DFT results

Task: estimate the r2SCAN meta-GGA result for orthorhombic Pt4Y5 in #62.
Answer: spin polarisation of the current, negative for the minority spin 0.0 %, lowest plasma frequency of any direction 1.84 eV, highest plasma frequency of any direction 2.02 eV, resistivity times mean free path 30.1 10⁻¹⁶ Ω m², resistivity times mean free path, along the best axis 28.4 10⁻¹⁶ Ω m² and resistivity times mean free path, along the worst axis 32.1 10⁻¹⁶ Ω m²

Q: What does r2SCAN+rVV10 give for rhombohedral SnAgSb3Te3 in #160?
A: The net magnetic moment is 0.00 μB per atom.

Q: What does r2SCAN+rVV10 give for rhombohedral thallium(I) hexafluoroarsenate in #148?
A: The formation energy is -2.37 eV per atom.

Q: What does r2SCAN meta-GGA give for Chevrel phase Mo6NaS8?
A: The spin polarisation of the current, negative for the minority spin is 0.0 %, the lowest plasma frequency of any direction is 1.64 eV, the highest plasma frequency of any direction is 2.07 eV, the resistivity times mean free path is 33.4 10⁻¹⁶ Ω m², the resistivity times mean free path, along the best axis is 25.9 10⁻¹⁶ Ω m² and the resistivity times mean free path, along the worst axis is 39.1 10⁻¹⁶ Ω m².

Task: estimate the PBEsol with the coupling to phonons result for AuSb2 in Pa-3.
Answer: Sommerfeld coefficient γ 3.77 mJ/(mol K²)

Q: What does r2SCAN meta-GGA give for orthorhombic NbMgB4 in #71?
A: The density is 4.80 g/cm³, the energy above competing phases is 11 meV/atom, the cohesive energy is 6.00 eV/atom and the states at Fermi level is 0.19 per eV per atom.

Task: estimate the r2SCAN meta-GGA result for Cs2BiReO6 in P-1.
Answer: density 5.50 g/cm³, energy above competing phases 36 meV/atom and cohesive energy 4.62 eV/atom

Task: estimate the PBEsol, Reuss's bound at 300 K result for zinc blende magnesium selenide in #216.
Answer: Reuss bulk modulus at 300 K by PBEsol 46.5 GPa
Experimentally, MgSe (Fm-3m) has a bulk modulus of 62.8 GPa (powder, energy-dispersive X-ray diffraction under pressure).

Task: estimate the r2SCAN+rVV10 result for ZnSb2O3Cl2 in Pnma.
Answer: net magnetic moment 0.00 μB per atom

Task: estimate the r2SCAN+rVV10 result for orthorhombic Tl2IBr in #51.
Answer: exfoliation energy 23.6 meV/Å²

Q: What does HSE06 hybrid DFT give for monoclinic WGaCs3O6 in #10?
A: The calculated least direct gap is 4.87 eV.

Q: What does r2SCAN meta-GGA give for tetragonal aluminum orthoarsenate in #109?
A: The density is 5.12 g/cm³, the energy above competing phases is 22 meV/atom and the cohesive energy is 5.12 eV/atom.
Experimentally, AlAsO4 (P3121) has a density of 3.25 g/cm³.

Q: What does rev-vdW-DF2 give for monoclinic NaAsS2 in #9?
A: The net magnetic moment is 0.00 μB per atom.

Task: estimate the an independent-particle absorption spectrum (r2SCAN, shifted to HSE06's gap) result for monoclinic Ti3LaBaRbO9 in #8 (gap: HSE06, wavelength: 1550, thickness: 500).
Answer: calculated height of the onset of absorption above the band gap 0.82 eV, refractive index at 1550 nm 2.23 and birefringence at 1550 nm 0.053

Task: estimate the r2SCAN+D4 with independent particles and r2SCAN+D4's gap, where absorption reaches 1 per μm result for hexagonal GeSb2Te4 in R-3m (remark: by direct transitions alone, 0.12 eV above the indirect gap).
Answer: photon energy at which absorption reaches 1 per μm 0.50 eV

Q: What does r2SCAN+rVV10 give for monoclinic GaNaBrCl3 in #8?
A: The formation energy is -1.55 eV per atom.